At the HSE06 hybrid DFT level, CsNi2SiO3(AsO4) (R-3, no. 148) shows an average volume per atom of 13.2 Å³ per atom.
At the r2SCAN meta-GGA level, Sr3Ga3Ge2SbO14 (P321) shows an average volume per atom of 13.6 Å³ per atom.
At the rev-vdW-DF2 level, Bi2Se2S (R-3m) shows an average volume per atom of 28.1 Å³ per atom.
At the r2SCAN meta-GGA level, NbFeSn (P-62m, no. 189) shows an average volume per atom of 16.7 Å³ per atom.
At the r2SCAN meta-GGA level, Ti4Nb2HgB10O2 (P-6m2) shows an average volume per atom of 10.1 Å³ per atom.
At the r2SCAN meta-GGA level, Re2Si3 (I4/mmm, no. 139) shows an average volume per atom of 12.9 Å³ per atom.
According to r2SCAN+rVV10, Sb32O45 (R3m, no. 160) has an average volume per atom of 17.8 Å³ per atom.
According to r2SCAN meta-GGA, ZnMo2O7 (P21/c, no. 14) has an average volume per atom of 15.7 Å³ per atom.
According to r2SCAN meta-GGA, S6O17 (P1, no. 1) has an average volume per atom of 14.4 Å³ per atom.
According to r2SCAN meta-GGA, Sc5O4N2 (Cmcm, no. 63) has an average volume per atom of 11.2 Å³ per atom.
According to r2SCAN meta-GGA, Zr4As5 (P-3m1) has an average volume per atom of 21.8 Å³ per atom.
According to r2SCAN meta-GGA, AuInO2 (C2/m, no. 12) has an average volume per atom of 14.8 Å³ per atom.
At the DFT (PBEsol) level, TiWO5 (P21, no. 4) shows an average volume per atom of 11.7 Å³ per atom.
According to r2SCAN meta-GGA, Zr3CoSi3 (C2/m) has an average volume per atom of 16.5 Å³ per atom.
At the r2SCAN+rVV10 level, K3Ga7Ge3 (P4/nmm, no. 129) shows an average volume per atom of 22.2 Å³ per atom.
According to r2SCAN+U, Cu2VO4 (I41/amd) has an average volume per atom of 11.2 Å³ per atom.
At the r2SCAN meta-GGA level, BaCaCdGa2GeO8 (Pc, no. 7) shows an average volume per atom of 14.5 Å³ per atom.
At the r2SCAN meta-GGA level, half-Heusler SmPtSb shows an average volume per atom of 24.7 Å³ per atom.
At the r2SCAN+rVV10 level, ordered W0.25Mo0.75Te2 (P63/mmc, no. 194) shows an average volume per atom of 25.7 Å³ per atom.
At the r2SCAN+rVV10 level, HgZnSi2As4 (I-4, no. 82) shows an average volume per atom of 22.4 Å³ per atom.
According to r2SCAN meta-GGA, NiAs-type TiSb (NM calculation) has an average volume per atom of 22.0 Å³ per atom. In experiments on TiSb (P63/mmc), the volume is 22.91 Å³/atom (diffraction).
According to r2SCAN+rVV10, Sr2SF2 (I4/mmm) has an average volume per atom of 19.2 Å³ per atom.
According to r2SCAN+rVV10, antiperovskite Y3SnC has an average volume per atom of 23.1 Å³ per atom.
According to r2SCAN meta-GGA, Ca3CuGa2P3S (R3m, no. 160) (NM calculation) has an average volume per atom of 20.8 Å³ per atom.
According to r2SCAN meta-GGA, Ti16Ru15Te (Fm-3m, no. 225) has an average volume per atom of 14.7 Å³ per atom.
At the r2SCAN meta-GGA level, CrRh2Ir4 (C2/m, no. 12) shows an average volume per atom of 13.9 Å³ per atom.
At the r2SCAN meta-GGA level, CaLuSi2 (Pmma, no. 51) shows an average volume per atom of 21.6 Å³ per atom.
According to r2SCAN meta-GGA, Ti2RuIr2Si2 (I-42d, no. 122) has an average volume per atom of 14.7 Å³ per atom.
At the r2SCAN+rVV10 level, RaB2O4 (Pnnm, no. 58) shows an average volume per atom of 12.4 Å³ per atom.
According to r2SCAN meta-GGA, Ni3Cd2Sn (Fmm2, no. 42) has an average volume per atom of 16.3 Å³ per atom.
At the r2SCAN meta-GGA level, Lu2Ac3Al3O12 (Ia-3d, no. 230) shows an average volume per atom of 14.1 Å³ per atom.
According to r2SCAN meta-GGA, ZrSiS4 (C2/m) has an average volume per atom of 24.3 Å³ per atom.